[SevenNet-l3i5 (machine-learned potential)] TlCuAl2O4 (space group P-6m2): bulk modulus = 144 GPa
[GFN1-xTB (tight binding)] Ti (titanium) (space group P6/mmm): bulk modulus = 145 GPa; vs experimental value: bulk modulus = 107 GPa (equation of state from high pressure-temperature diffraction)